With r2SCAN+rVV10, we obtain for AgIO4 [I-42m] a volume of 15.2 Å3/atom. As measured, AgIO4 (I41/a) has a volume of 14.51 Å³/atom (diffraction).

Calculations on monoclinic MnNbI$_6$ [C2] with r2SCAN+U+rVV10 yield a volume of 36.9 Å3/atom.